DFT results

When Bi4Nb14K3 (#123) (spin-restricted) is calculated with r²SCAN+rVV10, the atomic volume is 27.5 Å³/atom.
When Ta3HfIn3Ba5O18 (#11) is calculated with DFT-r2SCAN, the rigidity modulus is 84 GPa and the Young modulus is 216 GPa.
When wurtzite MnO (P63mc) is calculated with DFT-r2SCAN, the net magnetization is 0.00 μ_B/atom.
When the (001) surface of MgInGaS4 (P4122) is calculated with r²SCAN+rVV10, the specific surface energy is 0.67 J/m².
We ran DFT-r2SCAN on Ru5Sr6O18 (#148) and found that its net magnetization is 0.00 μ_B/atom.
When rhombohedral Al4C3 (R-3m) is calculated with G₀W₀@r²SCAN, the calculated direct bandgap E_g,dir (G0W0 with SOC) is 3.11 eV and the calculated minimum direct gap minus fundamental gap from G0W0 with spin-orbit coupling is 0.71 eV.
When NaTi2As3O12 (#148) is calculated with DFT-r2SCAN, the calculated band gap E_g is 3.07 eV.
We ran DFT-r2SCAN on ZnCu5Pt4 (#83) and found that its mass density is 14.59 g/cm^3, its decomposition energy (negative if stable) is 21 meV/atom, its E_coh is 4.61 eV per atom and its total DOS at the Fermi energy is 0.39 per eV per atom.
We ran DFT-HSE06 on InLu3O6 (#206) and found that its calculated E_g (direct) is 4.02 eV.
We ran DFT-r2SCAN on NiSc (#63) and found that its rigidity modulus is 30 GPa and its Young modulus is 82 GPa.
We ran DFT-r2SCAN on Ti3PtC2 (P63/mmc) and found that its formation energy per atom is -0.96 eV per atom.
When NiAs-type CoSb (P63/mmc) is calculated with DFT-r2SCAN, the formation energy per atom is -0.03 eV per atom. Measurements on it find a formation enthalpy of -39.19 kJ/mol (powder, 298 K, high-temperature direct synthesis calorimetry).
When BeZnS2 (#31) is calculated with DFT-r2SCAN (remark: or more), the maximum eigenvalue of the hole effective-mass tensor is 50 m0.
We ran DFT-HSE06 on Al4Cu2S7 (#5) and found that its atomic volume is 19.9 Å³/atom.
We ran r²SCAN+rVV10 on SrZnSb2 (Pnma) and found that its elongation of the equilibrium morphology is 1.09, its equilibrium morphology flatness is 1, its relative area of the most exposed facet family in the Wulff construction is 44 %, its Wulff-shape surface energy Σγ_hkl A_hkl/ΣA_hkl is 0.59 J/m², its E_f of a 5 nm nanoparticle is -0.555 eV per atom and its Wulff shape sphericity Ψ is 0.90.
We ran r²SCAN+rVV10 on Sn3O4F4 (#13) and found that its B_0 is 41 GPa.